compound	symmetry	system	measured	method	result
MgZnSe2	P3m1	-	-	mBJ	reciprocal of the direction-averaged inverse hole effective mass 0.544 m₀
B2 MgAg	Pm-3m	-	volume 18.00 Å³/atom (diffraction)	BLYP	atomic volume 19.2 Å^3/atom
orthorhombic Ag3Sb	Pmm2	-	volume 18.69 Å³/atom (diffraction)	LDA	atomic volume 18.5 Å^3/atom
AlCu	P4/mmm	-	-	r2SCAN	mean density of states in a window of roughly ±0.2 eV centred on E_F 0.271 states/eV per atom; polarization-averaged intraband plasma energy 7.712 eV; in-plane Drude plasma frequency 7.187 eV; c-axis Drude plasma frequency 8.666 eV; direction-averaged ρλ 9.152 10⁻¹⁶ Ω m²; bulk resistivity × MFP, basal plane 10.43 10⁻¹⁶ Ω m²
zircon lutetium vanadate	-	-	-	PBEsol	Hill shear modulus 54.86 GPa; E_VRH 146.4 GPa; single-crystal elastic constant C11 268.5 GPa; single-crystal elastic constant C12 56.19 GPa; single-crystal elastic constant C13 93.02 GPa
palladium	-	+2.25% shear deformation between [110] and [001]	-	PBEsol	average nearest-neighbor distance 2.719 Å; smallest first-neighbour distance of palladium 2.719 Å; longest Pd–neighbour distance in the first coordination sphere 2.763 Å
Ga3PN2	I-4m2	-	-	MACE-MPA-0 (machine-learned potential)	enthalpy of formation -0.29 eV per atom
rock-salt yttrium monoselenide	Fm-3m	-	volume 23.19 Å³/atom (diffraction)	r2SCAN	atomic volume 23.9 Å^3/atom
trigonal BeZnSeTe	P3m1	-	-	PBEsol	single-crystal elastic constant C13 30.83 GPa; single-crystal elastic constant C33 137.3 GPa; single-crystal elastic constant C44 27.51 GPa; Voigt-Reuss-Hill Poisson ratio ν_VRH 0.271; polycrystalline longitudinal sound velocity 4.528 km s⁻¹; transverse acoustic velocity v_T in polycrystalline form 2.539 km s⁻¹
NaCl-type strontium monosulfide	-	uniaxial strain ∥ [111]: +1.2%	-	r2SCAN	electron effective mass 0.41 m₀
rhombohedral MoTiC2	R-3m	-	-	PET-MAD-S 1.6 (machine-learned potential)	atomic volume 10.2 Å^3/atom
gallium monophosphide	-	-	bulk modulus 89 GPa (cubic)	PET-OMAD-S (machine-learned potential)	compression modulus 78 GPa
L12 Pd3Pb	-	-	volume 16.16 Å³/atom (diffraction)	PBEsol	atomic volume 16.4 Å^3/atom
antifluorite dirubidium selenide	-	-	-	HSE06	computed band gap 2.77 eV
cubic LiCu2Ge	Fm-3m	-	-	LDA	enthalpy of formation -0.21 eV per atom
aluminium antimonide	-	-	band gap 1.6 eV (zincblende, 0 K)	HSE06	computed band gap 1.82 eV
trigonal calcium magnesium nitride	P-3m1	(0001) in-plane biaxial strain of -0.8%	unstrained CaMg2N2 (trigonal P-3m1): band gap 3.2 eV (powder, 300 K, diffuse reflectance)	GLLB-SC	computed band gap 4.35 eV
zinc telluride	-	uniaxial strain ∥ [111]: +2%	unstrained ZnTe (F-43m): bulk modulus 51 GPa	PBEsol	compression modulus 49 GPa
trigonal AuGaPAs	P3m1	-	-	PBEsol	compression modulus 81 GPa
rhombohedral AgAuSn	R3m	fixed AgInSn cell	-	PBE	computed band gap 0.00 eV
tetragonal NiRuAl2	P4/mmm	-	-	r2SCAN	compression modulus 194 GPa
moissanite-6H (carborundum)	-	starting from P63mc structure 1	volume 10.36 Å³/atom (6-layer polytype, diffraction)	Tersoff (force field)	atomic volume 10.1 Å^3/atom
hexagonal cadmium monosulfide	-	at 3 gigapascals	CdS (P63mc) at ambient pressure: transverse speed of sound 1.76 km/s; CdS (hexagonal, P63mc) at ambient pressure: C44 15.04 GPa (single crystal, constant electric field), Poisson's ratio 0.38 (293 K, polycrystal average from single-crystal data); CdS (wurtzite, P63mc) at ambient pressure: longitudinal speed of sound 4.24 km/s, Debye temperature 219 K (0 K)	PET-OMAD-S (machine-learned potential)	single-crystal elastic constant C44 12.12 GPa; Voigt-Reuss-Hill Poisson ratio ν_VRH 0.411; polycrystalline longitudinal sound velocity 4.263 km s⁻¹; transverse acoustic velocity v_T in polycrystalline form 1.660 km s⁻¹; Debye temperature from elastic wave velocities 195.1 K
AlB2N2P	P3m1	-1% biaxial strain in the (0001) plane	-	LDA	atomic volume 9.2 Å^3/atom
YScInN3	I4mm	-	-	PET-MAD-S 1.6 (machine-learned potential)	compression modulus 176 GPa
rock-salt zinc monoxide	-	at 12 gigapascals	ZnO (Fm-3m): bulk modulus 202.5 GPa (powder, 300 K, high-pressure X-ray diffraction)	LDA	compression modulus 262 GPa
cubic LiAu2Al	Fm-3m	-	-	LDA	computed band gap 0.00 eV
anatase titanium(IV) oxide	-	at 2.5 gigapascals	TiO2 (anatase, I41/amd) at ambient pressure: hole mass 0.8 m_e; TiO2 (phase not stated) at ambient pressure: shear modulus 110 GPa (typical, dense ceramic), Young's modulus 287 GPa (single crystal)	PBEsol	reciprocal of the direction-averaged inverse hole effective mass 1.383 m₀; Hill shear modulus 58.03 GPa; E_VRH 158.6 GPa; single-crystal elastic constant C11 381.9 GPa; single-crystal elastic constant C12 159.6 GPa
tetragonal MgZn2O3	I-4m2	-	-	PBEsol	atomic volume 11.8 Å^3/atom
Cu3Au-type NaPb3	-	-	volume 28.93 Å³/atom (diffraction)	PBE+D3(BJ)	atomic volume 28.5 Å^3/atom
tetragonal Ti2NbCN2	I4mm	-	-	PBEsol	single-crystal elastic constant C33 595.4 GPa; single-crystal elastic constant C44 159.9 GPa; polarization-averaged intraband plasma energy 6.793 eV; in-plane Drude plasma frequency 7.850 eV; c-axis Drude plasma frequency 3.896 eV; direction-averaged ρλ 8.164 10⁻¹⁶ Ω m²
cubic Cs2AgYBr6	Fm-3m	-	-	r2SCAN	theoretical density 4.386 g/cm^3; average nearest-neighbor distance 3.029 Å; cell length a 11.26 Å; mean distance d_avg of the 6 nearest atoms from the Y site 2.783 Å